First-principles data

SrCu2S2 (I4/mmm) by DFT-PBEsol → bulk modulus B_0 81 GPa
MgZnTe2 (R3m) by MACE-MPA-0 (machine-learned potential) → bulk modulus B_0 40 GPa
hexagonal zinc telluride (P6_3mc) by DFT-PBEsol → bulk modulus B_0 52 GPa [experiment: ZnTe (F-43m): bulk modulus 50.9 GPa]
Co2Ni2Al3 (R-3m) by MEAM (force field) → bulk modulus B_0 148 GPa
B2 ScCd (Pm-3m) by DFT (r2SCAN) → bulk modulus B_0 74 GPa
beta-cobalt monoaluminide by DFT (LDA) → bulk modulus B_0 211 GPa [experiment: bulk modulus 162 GPa]
magnesium germanium nitride (P-6m2) by PET-OMat-S (machine-learned potential) → bulk modulus B_0 139 GPa
hexagonal tungsten monocarbide by DFT-PBE → bulk modulus B_0 393 GPa [experiment: bulk modulus 384 GPa (WC type)]